First-principles data

Task: estimate the r²SCAN+U result for ZnScMo3O8 (#9).
Answer: maximum sphere-projected spin moment 1.64 Bohr magnetons and energy of the lowest competing magnetic order relative to the lowest altermagnetic order -0.3 meV per magnetic atom

Task: estimate the r2SCAN result for CaCr2P2 (I4/mmm).
Answer: maximum sphere-projected spin moment 2.65 Bohr magnetons

Task: estimate the r²SCAN+U+rVV10 result for C2H9FeNO7P2 (#2).
Answer: maximum sphere-projected spin moment 3.44 Bohr magnetons

Task: estimate the r2SCAN result for Hf2CoRh (P4/mmm).
Answer: maximum sphere-projected spin moment 1.56 Bohr magnetons

Task: estimate the r²SCAN+U result for FeMoO4F (#15).
Answer: maximum sphere-projected spin moment 4.03 Bohr magnetons and energy of the lowest competing magnetic order relative to the lowest altermagnetic order -1.1 meV per magnetic atom

Task: estimate the r2SCAN result for Ni2Pt2Cu3 (C2/m).
Answer: maximum sphere-projected spin moment 0.79 Bohr magnetons

Task: estimate the r2SCAN result for BaSrCmNbO6 (#2).
Answer: maximum sphere-projected spin moment 6.32 Bohr magnetons

Q: What does r²SCAN+U give for ZnFeO(BO3) (#26)?
A: The maximum sphere-projected spin moment is 3.93 Bohr magnetons and the energy of the lowest competing magnetic order relative to the lowest altermagnetic order is -18 meV per magnetic atom.

Task: estimate the r2SCAN result for CrMnRh2 (Cmmm).
Answer: maximum sphere-projected spin moment 3.63 Bohr magnetons

Q: What does r²SCAN+U give for BaY2CuO5 (#62)?
A: The maximum sphere-projected spin moment is 0.65 Bohr magnetons and the energy of the lowest competing magnetic order relative to the lowest altermagnetic order is -2.1 meV per magnetic atom.
Experiment gives BaY2CuO5 (Pnma) an ordered moment of 0.55 μB (orthorhombic Pnma, for Cu, neutron diffraction).

Q: What does r2SCAN give for EuPdSn (#62)?
A: The maximum sphere-projected spin moment is 6.78 Bohr magnetons and the energy of the lowest competing magnetic order relative to the lowest altermagnetic order is -2.4 meV per magnetic atom.

Task: estimate the r2SCAN result for BaCaAgF7 (#14).
Answer: maximum sphere-projected spin moment 0.94 Bohr magnetons and energy of the lowest competing magnetic order relative to the lowest altermagnetic order -7.9 meV per magnetic atom

Q: What does r2SCAN give for CaMn4Ga8 (#139)?
A: The maximum sphere-projected spin moment is 3.34 Bohr magnetons and the energy of the lowest competing magnetic order relative to the lowest altermagnetic order is -31 meV per magnetic atom.

Q: What does r²SCAN+U give for Ba2Ac2Mn4O11 (Cmmm)?
A: The maximum sphere-projected spin moment is 3.33 Bohr magnetons.

Q: What does r²SCAN+U give for LiCrW2O8 (C2/c)?
A: The maximum sphere-projected spin moment is 2.40 Bohr magnetons.

Q: What does r²SCAN+rVV10 give for 2H-TaS2?
A: The maximum sphere-projected spin moment is 0.32 Bohr magnetons.

Q: What does r²SCAN+U give for CuPdP2O7 (C2)?
A: The maximum sphere-projected spin moment is 0.77 Bohr magnetons.

Q: What does r2SCAN give for TaFeB (#51)?
A: The maximum sphere-projected spin moment is 1.60 Bohr magnetons and the energy of the lowest competing magnetic order relative to the lowest altermagnetic order is -11 meV per magnetic atom.

Q: What does r2SCAN give for LaFe2Al3 (#63)?
A: The maximum sphere-projected spin moment is 2.40 Bohr magnetons and the energy of the lowest competing magnetic order relative to the lowest altermagnetic order is -352 meV per magnetic atom.

Task: estimate the r2SCAN result for La2RuPt3As4 (#115).
Answer: maximum sphere-projected spin moment 0.73 Bohr magnetons

Task: estimate the r²SCAN+U result for monoclinic Li2FeSiO4 (#14).
Answer: maximum sphere-projected spin moment 3.33 Bohr magnetons and energy of the lowest competing magnetic order relative to the lowest altermagnetic order -3.7 meV per magnetic atom

Task: estimate the r2SCAN result for NbV4Ru5 (#123).
Answer: maximum sphere-projected spin moment 0.62 Bohr magnetons

Task: estimate the r²SCAN+U result for NbV2O6 (#1).
Answer: maximum sphere-projected spin moment 1.45 Bohr magnetons

Q: What does r2SCAN give for Sc5Zn3 (#123)?
A: The maximum sphere-projected spin moment is 0.36 Bohr magnetons.

Q: What does r²SCAN+U give for Sr5FeTi4O15 (#12)?
A: The maximum sphere-projected spin moment is 3.33 Bohr magnetons.

Task: estimate the r²SCAN+U result for NiTeO2 (#1).
Answer: maximum sphere-projected spin moment 1.60 Bohr magnetons

Task: estimate the r²SCAN+U result for Mo(PO4)F (#12).
Answer: maximum sphere-projected spin moment 1.08 Bohr magnetons

Task: estimate the r2SCAN result for VSn2 (I4/mcm).
Answer: maximum sphere-projected spin moment 2.07 Bohr magnetons

Task: estimate the r²SCAN+U result for VMoO2 (Pc).
Answer: maximum sphere-projected spin moment 2.03 Bohr magnetons

Q: What does r²SCAN+U give for HTB-FeF3 (Cmcm)?
A: The maximum sphere-projected spin moment is 4.10 Bohr magnetons and the energy of the lowest competing magnetic order relative to the lowest altermagnetic order is -0.1 meV per magnetic atom.
Experiment gives FeF3 (pyrochlore, Fd-3m) an ordered moment of 3.32 μB (for Fe, neutron diffraction).

Task: estimate the r2SCAN result for VFeRuSi (F-43m).
Answer: maximum sphere-projected spin moment 1.91 Bohr magnetons

Q: What does r2SCAN give for MnFe (#51)?
A: The maximum sphere-projected spin moment is 3.62 Bohr magnetons.